Calculated properties

PBEsol predicts that Zn2Ge2P3As (space group C2) has a directionally averaged hole effective mass (harmonic mean) of 0.170 mₑ, a Voigt–Reuss–Hill shear modulus of 48.01 GPa, a polycrystalline Young's modulus (Hill) of 120.1 GPa, a highest zone-center phonon frequency of the computed cell of 380.7 cm-1, a Voigt-Reuss-Hill Poisson ratio ν_VRH of 0.251 and a longitudinal wave velocity of the polycrystalline aggregate of 5.651 km/s.

HSE06 predicts that neutral Ti on the vanadium site in trigonal Hf2TiV2S10 (space group P-3m1) (45-site supercell, all Δμ = 0 relative to the elemental phases) (remark: doubtful: it includes the strain energy of another functional's geometry) has an E_f of -1.35 eV.

HISS gives a (100) slab of arsenopyrite-type rhodium diphosphide (film 15.8 angstroms in thickness) (remark: doubtful: it includes the strain energy of another functional's geometry) a surface energy γ of 1.40 J/m2.

r²SCAN predicts that neutral O in an interstitial position in tetragonal Pt9CuSn2 (space group P4/mmm) (supercell of 24 atoms) has a N(E) within ~0.4 eV of EF of 0.663 states/eV per atom.

PBEsol gives Y substituting for Sc (next to 3 As, 2 S and 1 Sb) in Sc6SbAs3S2 (space group P-1) (1 in 18) a substitution energy of -0.24 eV.

PBEsol predicts that neutral Ba on the Zn site in rhombohedral BaZnCr2O8 (space group R-3) (supercell of 48 atoms) has a calculated largest gap near EF of 2.691 eV and a calculated HOMO-LUMO energy gap ΔEHL of 2.691 eV.

PBEsol gives the (10-10) surface of Ta2PdAl3 (space group P63/mmc) (8.9 Å film) a surface energy γ of 2.30 J/m2.

Measurements on undoped SrTa2O6 (Pnma) find a band gap of 4.4 eV (powder, diffuse-reflection absorption spectroscopy). HSE06 gives a neutral Sr vacancy in SrTa2O6 (space group P4/mmm) (36-atom cell) a calculated largest gap near EF of 3.685 eV and a calculated HOMO-LUMO energy gap ΔEHL of 0.000 eV.